Computed values

rhombohedral CsGeCl3 | G0W0 with the Wannier-Mott model (from r2SCAN) (remark: with the binding by the Wannier-Mott model) | calculated optical gap by G0W0 and the Bethe-Salpeter equation: 3.23 eV
intermetallic CsRbAu [No. 62] | DFT (r2SCAN) | formation energy: -0.20 eV/atom
cesium niobium tungsten nitride CsNbWN4 [No. 173], temperature: 300 | DFT (r2SCAN) | lattice thermal conductivity in its best direction at 300 K by the Boltzmann equation in r2SCAN: 2.08 W/(m K) | lattice thermal conductivity in its worst direction at 300 K by the Boltzmann equation in r2SCAN: 1.29 W/(m K) | ratio of the best direction's lattice thermal conductivity to the worst's at 300 K by the Boltzmann equation in r2SCAN: 1.61 | mean lattice thermal conductivity with one isotope of each element at 300 K by the Boltzmann equation in r2SCAN: 1.55 W/(m K) | mean width of the phonons, as a share of their frequency, in r2SCAN at 300 K: 6.0 % | share of the lattice thermal conductivity that is tunnelling between modes in r2SCAN at 300 K: 27 %
Li2WO4-I | r2SCAN, of the electrons alone, at long wavelengths | refractive index: 1.642 | birefringence: 0.002 [measured: refractive index = 1.658 (powder, at 589 nm, in the basal plane, grain immersion)]